Calculated properties

Within DFT (PBE), a (010) film of YScInN3 (about 7 Å thick (on the ordered crystal's own axes), with Al for the outermost Y) is found to have an average nearest-neighbor distance of 2.177 Å, a thickness d from the bottommost to the topmost atom of 4.661 Å and a substituent–host nearest-neighbor distance in the film of 1.981 Å. MnAs in Pnma was studied in r2SCAN meta-GGA, where its mean density of states in a window of roughly ±0.2 eV centred on EF equals 0.529 states/eV per atom, its DOS spin polarization near EF equals -9.16 % and its maximum local spin moment equals 2.441 μB. In the lab, MnAs (NiAs type, P63/mmc) shows an ordered moment of 3.4 μB (for Mn). M'-type lutetium tantalate was studied in DFT (PBEsol), where its V/N equals 12 Å3/atom. Experiment gives LuTaO4 (P2/c) a volume of 11.92 Å³/atom (diffraction). Va_Ti× in tetragonal ZrTiN₂ in P4/mmm (supercell of 32 atoms) was studied in r2SCAN meta-GGA, where its mean density of states in a window of roughly ±0.4 eV centred on EF equals 0.405 states/eV per atom. Within PBE+D3(BJ), trigonal Sn₃Ge(112̄0) in P3m1 (4.5 Å film with H-terminated surfaces) is found to have a surface energy γ relative to the bulk crystal and gas-phase H₂ of 0.537 J m⁻². Within DFT (PBEsol), Te_Sb in rhombohedral GaAlSbAs in R3m (1 out of 7) is found to have a substitution energy of 0.3 eV. Within DFT (PBEsol), Va_N× (next to 3 Mo and 3 Ta) in hexagonal WMo₂TaN₄ in P6̄m2 (supercell of 32 atoms) is found to have a mean density of states in a window of roughly ±0.4 eV centred on EF of 0.387 states/eV per atom. Cᵢ× in rhombohedral LaY in R3m (supercell size: 24 atoms, chemical potential limit: Y-rich) was studied in r2SCAN meta-GGA, where its ΔEf equals -0.8 eV.